PBEsol predicts that Pd5CdP [P4/mmm] has a density of states within about 0.2 eV of the Fermi level of 0.369 states/eV per atom.

PBEsol gives In$_4$BSb$_5$ [Imm2, No. 44] a transverse speed of sound in a polycrystal of 2.026 km/s and an elastic Debye temperature of 215.1 K.

PET-OMAD-S (machine-learned potential) gives TiSi$_3$C$_4$ [P3m1, No. 156] (at 7.5 GPa) a mean lattice thermal conductivity at 300 K of 141.5 W/(m K), a lattice thermal conductivity across the c axis at 300 K of 181.9 W/(m K), a lattice thermal conductivity along the c axis at 300 K of 60.69 W/(m K) and a mean lattice thermal conductivity at 300 K with a single isotope of each element of 160.6 W/(m K).

PBEsol predicts that Ca4SSe3 [Cmmm] has a volume of 24.5 Å³/atom.

PET-OMAD-S (machine-learned potential) gives Y$_2$IrIn [P4/mmm, No. 123] a lowest optical phonon at the zone centre (negative if imaginary) of 80.74 cm⁻¹.

When SrO (Fm-3m) is measured, the highest zone-centre phonon is 224.2 cm⁻¹ (TO mode). r²SCAN gives zinc-blende SrO [F-43m] (remark: without LO-TO splitting) a top optical phonon of 329 cm-1.

WC predicts that ordered MnIn$_{0.5}$Al$_{0.5}$ [P4/mmm, No. 123] (on the lattice of Mn2InGa) has a density of states within about 0.2 eV of the Fermi level of 0.420 states/eV per atom, a mean Fermi velocity of 4.316 10⁵ m/s, a spin polarisation near the Fermi level of -20.29 % and a largest spin moment on one atom of 2.410 μB.

PBEsol predicts that La$_3$YAs$_4$ [Cmmm, No. 65] has a lowest optical phonon at the zone centre (negative if imaginary) of 79.10 cm⁻¹.

r²SCAN+D3(BJ) predicts that Ba3Sc2WO9 [P-3m1] has a hole mass (harmonic mean over directions) of 1.217 m_e.

r²SCAN+D3(BJ) gives Ti$_3$PtSe$_8$ [P$\bar{3}$m1, No. 164] an energy of formation of -1.08 eV/atom.

LDA predicts that Pd$_2$ZnAl [Fm$\bar{3}$m, No. 225] has a density of states within about 0.4 eV of the Fermi level of 0.379 states/eV per atom.

LDA gives YScO4 [Cm] (+2% biaxial strain in the (010) plane, other dimensions held) an energy relative to the unstrained cell of 11.09 meV/atom and a mean in-plane stress, positive in tension of 7.669 GPa.